Zr2TiS2Se4 [P3m1] (external pressure of 0.5 GPa) was studied in rVV10, where its Hill shear modulus equals 23.97 GPa, its Young's modulus E in the Hill approximation equals 59.97 GPa, its single-crystal elastic constant C11 equals 111.8 GPa, its single-crystal elastic constant C12 equals 27.32 GPa, its single-crystal elastic constant C13 equals 15.72 GPa and its single-crystal elastic constant C33 equals 50.09 GPa.

Within HSE06, PdSe [Fm-3m] (remark: doubtful: it includes the strain energy of another functional's geometry) is found to have a ΔE_f of -0.27 eV atom⁻¹.

Within HSE12s, RuNiCu6Rh4 [P-1] is found to have a calculated bandgap energy of 0.00 eV.

Rb [I4/mmm] was studied in PET-OMat-S (machine-learned potential), where its mean atomic volume equals 90.3 A^3/atom. In experiments on Rb (Im-3m), the volume is 88.37 Å³/atom (77 K, diffraction).